Computed values

| Formula | Space group | System | Method | Remark | Result | observed |
|---|---|---|---|---|---|---|
| ordered Hf₀.₅Zr₀.₅Se₂ | P4/mmm | - | rSCAN | doubtful | mean density of states in a window of roughly ±0.2 eV centred on EF 0.205 states/eV per atom | - |
| ordered ZrGe₀.₅Si₀.₅O₄ | Cmm2 | - | rigid-ion Morse (force field) | - | lowest optical phonon frequency at Γ (imaginary shown as negative) 159.2 cm-1 | - |
| trigonal tellurium | - | - | PBE | - | electron effective mass m* 0.07 m0 | electron mass = 0.08 m_e |
| ordered Na₀.₅Li₀.₅TaO₃ | R3 | - | PBE | doubtful: it includes the strain energy of another functional's geometry | formation enthalpy -2.64 eV per atom | - |
| scandium orthoaluminate | R32 | - | PBEsol | - | formation enthalpy -3.30 eV per atom | - |
| silicon(IV) oxide | C222₁ | - | mBJ | - | calculated Eg^dir 8.986 eV | SiO2 (P42/mnm): optical gap = 8.75 eV (single crystal, 290 K, optical absorption threshold) |
| ordered ZnSe₀.₅Te₀.₅ | P3m1 | at 8 GPa | MACE-MPA-0 (machine-learned potential) | without LO-TO splitting | highest phonon wavenumber at q = 0 (without LO–TO splitting) 245 cm-1 | - |
| CuMnOS | Pm | - | BLYP | - | magnetic moment per atom 0.00 μB per atom | - |
| Fe3Co2Ni | P4/mmm | -3.6% biaxial strain in the (001) plane | AM05 | - | volume 11.0 A^3/atom | - |
| HfSSe | - | ultrathin sheet | PBEsol | - | EA 5.03 eV | - |
| iron nickel carbide (Fe₃Ni₃C₂) | C2 | -4.5% uniaxial strain along [001], other dimensions held | PBE | - | mean density of states in a window of roughly ±0.2 eV centred on EF 0.742 states/eV per atom; electron spin polarization in an energy window around EF -29.41 %; highest spin magnetic moment among all atomic sites 2.071 μB | - |
| ordered Ge₀.₅Si₀.₅O₂ | C222₁ | - | PBEsol | - | electron effective mass m* 0.52 m0 | - |